First-principles data

Crystal & Symmetry & System & Theory & Remark & Result & experiment \\
\hline
hcp Au & - & Ni at a substitutional site, 1 in 36 & GGA-PBEsol & - & density of states within about 0.4 eV of the Fermi level 0.385 states/eV per atom & - \\
SnSSe & P-3m1 & Ta substituting for Sn, 12.5% Ta & B3LYP & - & computed gap between filled and empty levels 0.000 eV & - \\
γ-CuBr & F-43m & Mn substituting for Cu, 1 in 16 & PET-OMat-S (machine-learned potential) & - & substitution energy 0.52 eV & - \\
Co$_{4}$Hf$_{5}$Ni & P4/mmm & Sc substituting for Hf (site 3 of 3), 20% Sc & GGA-PBEsol & - & lattice constant a 3.097 Å; mean distance from the doped site to its 8 nearest neighbours 2.719 Å; change in volume per atom -0.682 % & - \\
InGaS2 & - & neutral S vacancy (next to 3 Ga) in a sheet, 36-atom cell & GGA-PBE & - & height between the outermost atoms 5.165 Å; mean outward shift of the defect site's first shell of neighbours -0.191 Å; largest shift of a host atom 0.218 Å & - \\
PSi & - & neutral Si antisite on the P site (site 3 of 3) in a sheet, 36-atom cell & GGA-PBEsol & - & net spin moment of the cell 1 μB; largest spin moment on one atom 0.200 μB & - \\
Cs2NaGaCl6 & R-3m & - & MACE-MPA-0 (machine-learned potential) & - & highest zone-centre vibration of the computed cell 279.8 cm⁻¹ & - \\
MoSeTe & R3m & two-dimensional (2D) nanosheet, 1 layer & GGA-PBEsol & doubtful: it includes the strain energy of another functional's geometry & formation energy -0.47 eV per atom & - \\
Ga3ScAl2N6 & P31m & (10-10) surface, 4.9 Å film & GLLB-SC & - & computed band gap 3.80 eV & - \\
tetragonal WO3 & P4/ncc & Mo substituting for W, 1 in 8 & GGA-PBEsol & doubtful: the cells may differ in a second way, such as a distortion that only some of them made, so their differences needn't come from the stated change & substitution energy 0.71 eV & - \\
K$_{2}$MnS$_{2}$ & Ibam & - & GGA-PBEsol & - & lattice constant a 6.795 Å; lattice constant b 12.54 Å; lattice constant c 6.177 Å & a = 6.932, b = 12.636, c = 6.179 Å (diffraction, on the paper's own axes) \\
N$_{3}$NbTiZr & Imm2 & (010) slab, 8.8 Å film & GGA-PBE & - & density of states within about 0.2 eV of the Fermi level 0.481 states/eV per atom & - \\